DFT results

r2SCAN+U run on rhombohedral NbFeCd₂O₆ (space group R3, #146) finished: highest magnetic moment on any atom = 3.98 μ_B, magnetic polarization J = 0.00 T, energy of the lowest non-ferromagnetic order relative to the ferromagnetic state = -16 meV per magnetic atom
r2SCAN+U run on trigonal Mn₂AgLaSr₃O₉ (space group P321, #150) (remark: the magnetic order is undecided) finished: highest magnetic moment on any atom = 2.59 μ_B, magnetic polarization J = 0.00 T, energy of the lowest non-ferromagnetic order relative to the ferromagnetic state = -4 meV per magnetic atom
r²SCAN run on orthorhombic Pd₂V (space group Immm, #71) finished: highest magnetic moment on any atom = 1.56 μ_B, magnetic polarization J = 0.00 T, absolute value of the spin polarization at EF = 0.00 %, energy of the lowest non-ferromagnetic order relative to the ferromagnetic state = -119 meV per magnetic atom
r2SCAN+U run on monoclinic ferric arsenate (space group P2/c, #13) finished: highest magnetic moment on any atom = 3.99 μ_B, magnetic polarization J = 0.00 T, energy of the lowest non-ferromagnetic order relative to the ferromagnetic state = -22.6 meV per magnetic atom [measured: FeAsO4 (P21/c): ordered moment = 4.01 μB (for Fe, 4.2 K, time-of-flight neutron powder diffraction)]
r2SCAN+U run on monoclinic CuBa₂TeO₆ (space group C2/m, #12) finished: highest magnetic moment on any atom = 0.69 μ_B, magnetic polarization J = 0.00 T, energy of the lowest non-ferromagnetic order relative to the ferromagnetic state = -12 meV per magnetic atom
r²SCAN run on monoclinic FeMnSi₂ (space group P2₁, #4) finished: highest magnetic moment on any atom = 2.15 μ_B, magnetic polarization J = 0.79 T, absolute value of the spin polarization at EF = 77 %, energy of the lowest non-ferromagnetic order relative to the ferromagnetic state = 9 meV per magnetic atom
r2SCAN+U run on orthorhombic CuTbO₃ (space group Pnma, #62) (remark: 4f moments left out) finished: highest magnetic moment on any atom = 0.84 μ_B, magnetic polarization J = 0.00 T
r2SCAN+U run on monoclinic Ni₇GeO₁₂ (space group C2, #5) finished: highest magnetic moment on any atom = 1.68 μ_B, magnetic polarization J = 0.00 T, energy of the lowest non-ferromagnetic order relative to the ferromagnetic state = -20 meV per magnetic atom
r²SCAN run on CsFe4Se4 (space group Amm2) finished: highest magnetic moment on any atom = 3.19 μ_B, magnetic polarization J = 0.00 T, energy of the lowest non-ferromagnetic order relative to the ferromagnetic state = -132 meV per magnetic atom
r²SCAN run on tetragonal VCs₄Se₄ (space group P4̄2₁c, #114) (remark: the magnetic order is undecided) finished: highest magnetic moment on any atom = 1.01 μ_B, magnetic polarization J = 0.03 T, energy of the lowest non-ferromagnetic order relative to the ferromagnetic state = 1 meV per magnetic atom
r²SCAN run on tetragonal VNb₂HfC₃N (space group P4/mmm, #123) finished: highest magnetic moment on any atom = 1.03 μ_B, magnetic polarization J = 0.00 T, absolute value of the spin polarization at EF = 0.00 %, energy of the lowest non-ferromagnetic order relative to the ferromagnetic state = -72.5 meV per magnetic atom
r²SCAN run on cubic Re₆Sr₄O₁₉ (space group Pn3̄, #201) (remark: the magnetic order is undecided) finished: highest magnetic moment on any atom = 0.32 μ_B, magnetic polarization J = 0.00 T, absolute value of the spin polarization at EF = 0.00 %, energy of the lowest non-ferromagnetic order relative to the ferromagnetic state = -4 meV per magnetic atom
r2SCAN+U run on tetragonal CmVO₄ (space group I4₁/amd, #141) finished: highest magnetic moment on any atom = 6.44 μ_B, magnetic polarization J = 0.00 T, energy of the lowest non-ferromagnetic order relative to the ferromagnetic state = -11 meV per magnetic atom
r2SCAN+U run on Mg4VO5 (space group R-3m) finished: highest magnetic moment on any atom = 2.18 μ_B, magnetic polarization J = 0.00 T, energy of the lowest non-ferromagnetic order relative to the ferromagnetic state = -318 meV per magnetic atom
r²SCAN run on tetragonal Nb₂FeNaO₆ (space group P4₂/nmc, #137) finished: highest magnetic moment on any atom = 3.34 μ_B, magnetic polarization J = 0.37 T, absolute value of the spin polarization at EF = 45 %, energy of the lowest non-ferromagnetic order relative to the ferromagnetic state = 5 meV per magnetic atom
r2SCAN+U run on triclinic W₃AlO₈ (space group P1̄, #2) finished: highest magnetic moment on any atom = 0.77 μ_B, magnetic polarization J = 0.00 T, energy of the lowest non-ferromagnetic order relative to the ferromagnetic state = -74 meV per magnetic atom
r2SCAN+U run on MgBeTi2V2O8 (space group P21) finished: highest magnetic moment on any atom = 2.19 μ_B, magnetic polarization J = 0.00 T, energy of the lowest non-ferromagnetic order relative to the ferromagnetic state = -6 meV per magnetic atom
r²SCAN run on hexagonal Mn₃TiAs₄ (space group P6₃/mmc, #194) (remark: the magnetic order is undecided) finished: highest magnetic moment on any atom = 3.62 μ_B, magnetic polarization J = 0.92 T, absolute value of the spin polarization at EF = 3 %, energy of the lowest non-ferromagnetic order relative to the ferromagnetic state = 3 meV per magnetic atom
r²SCAN run on BaCe2O2Te2 (space group I4/mmm) (remark: the magnetic order is undecided) finished: highest magnetic moment on any atom = 0.92 μ_B, magnetic polarization J = 0.13 T
r2SCAN+U run on triclinic iron vanadate (space group P1̄, #2) finished: highest magnetic moment on any atom = 3.91 μ_B, magnetic polarization J = 0.00 T, energy of the lowest non-ferromagnetic order relative to the ferromagnetic state = -23 meV per magnetic atom
r²SCAN run on tetragonal AlGa₂Fe (space group P4₂/mnm, #136) finished: highest magnetic moment on any atom = 0.59 μ_B, magnetic polarization J = 0.00 T, energy of the lowest non-ferromagnetic order relative to the ferromagnetic state = -2 meV per magnetic atom
r²SCAN run on tetragonal Cu₄Nb₇Hf₃ (space group P4/mmm, #123) finished: highest magnetic moment on any atom = 0.12 μ_B, magnetic polarization J = 0.02 T, absolute value of the spin polarization at EF = 1 %, energy of the lowest non-ferromagnetic order relative to the ferromagnetic state = 9 meV per magnetic atom
r2SCAN+U run on Co3O4 (space group Fd-3m) finished: highest magnetic moment on any atom = 2.45 μ_B, magnetic polarization J = 0.00 T, energy of the lowest non-ferromagnetic order relative to the ferromagnetic state = -17 meV per magnetic atom [measured: ordered moment = 3.02 μB (normal spinel, for Co)]
r²SCAN run on Cu2Re3O9 (space group P6/mmm) finished: highest magnetic moment on any atom = 0.52 μ_B, magnetic polarization J = 0.00 T, absolute value of the spin polarization at EF = 0.00 %, energy of the lowest non-ferromagnetic order relative to the ferromagnetic state = -19 meV per magnetic atom
r²SCAN run on cubic AlMnCo₂ (space group Fm3̄m, #225) finished: highest magnetic moment on any atom = 2.86 μ_B, magnetic polarization J = 1.06 T, absolute value of the spin polarization at EF = 37 %, energy of the lowest non-ferromagnetic order relative to the ferromagnetic state = 40 meV per magnetic atom [measured: saturation magnetisation = 0.988 T (bulk)]
r²SCAN run on half-Heusler MnNiSb (space group F-43m) finished: highest magnetic moment on any atom = 3.88 μ_B, magnetic polarization J = 0.93 T, absolute value of the spin polarization at EF = 56 %, energy of the lowest non-ferromagnetic order relative to the ferromagnetic state = 162 meV per magnetic atom [measured: ordered moment = 3.85 μB (for Mn, XMCD sum rules), saturation magnetisation = 0.929 T (C1b)]
r²SCAN run on cubic FeVSb finished: highest magnetic moment on any atom = 1.81 μ_B, magnetic polarization J = 0.00 T, absolute value of the spin polarization at EF = 97 %
r²SCAN run on hexagonal Co₇Fe (space group P6̄m2, #187) finished: highest magnetic moment on any atom = 2.87 μ_B, magnetic polarization J = 2.03 T, absolute value of the spin polarization at EF = 71 %, energy of the lowest non-ferromagnetic order relative to the ferromagnetic state = 139 meV per magnetic atom
r²SCAN run on EuDy2Ta2WN6 (space group Cmcm) (remark: 4f moments left out; the magnetic order is undecided) finished: highest magnetic moment on any atom = 6.46 μ_B, magnetic polarization J = 0.56 T, absolute value of the spin polarization at EF = 76 %, energy of the lowest non-ferromagnetic order relative to the ferromagnetic state = 2 meV per magnetic atom
r2SCAN+rVV10 run on orthorhombic Pt₃CuO₄ (space group Cmmm, #65) (remark: the magnetic order is undecided) finished: highest magnetic moment on any atom = 0.43 μ_B, magnetic polarization J = 0.06 T, absolute value of the spin polarization at EF = 71 %, energy of the lowest non-ferromagnetic order relative to the ferromagnetic state = 0.0 meV per magnetic atom
r²SCAN run on cubic AlSr₂GeO₆ (space group Fm3̄m, #225) (remark: the magnetic order is undecided) finished: highest magnetic moment on any atom = 0.13 μ_B, magnetic polarization J = 0.09 T, absolute value of the spin polarization at EF = 33 %, energy of the lowest non-ferromagnetic order relative to the ferromagnetic state = 0.0 meV per magnetic atom
r²SCAN run on triclinic Mn₂Pb₇Si₆O₂₁ (space group P1̄, #2) finished: highest magnetic moment on any atom = 4.21 μ_B, magnetic polarization J = 0.00 T, energy of the lowest non-ferromagnetic order relative to the ferromagnetic state = -5 meV per magnetic atom